DFT results

Calculations on CaV2O6 (C2/m) with revPBE (remark: it relaxed far from the starting structure) yield a volume of 16.2 Å³/atom.
In experiments on MgO3Ti (R-3), the band gap is 3.7 eV (298 K). With B3LYP, we obtain for geikielite (MgO3Ti) (r2SCAN-optimized structure) a calculated band gap of 5.56 eV.
When CdGeP2 (I-42d) is measured, the volume is 22.15 Å³/atom (diffraction). With B3LYP, we obtain for chalcopyrite CdGeP2 a volume of 23.5 Å³/atom.
Calculations on Br2LaS2Sb (P21/c, No. 14) with r2SCAN+D4 yield an energy of formation of -1.53 eV/atom.